Calculated properties

Compound	Symmetry	Case	Theory	Result	experiment
Ag<sub>2</sub>Sn	R-3m, No. 166	-	PBEsol	phonon-limited basal-plane resistivity at 300 K 7.957 μΩ·cm; ρ<sub>c</sub> (phonon-limited, 300 K) 10.30 μΩ·cm; electron-phonon coupling strength λ 0.470; electron mean free path (EMFP) at 300 K 12.21 nm	-
rock-salt yttrium monoarsenide	Fm-3m, No. 225	under biaxial strain of -3% in the (001) plane	optB86b-vdW	atomic volume 23.0 Å3/atom	unstrained YAs (Fm-3m): volume 24.21 Å³/atom (diffraction)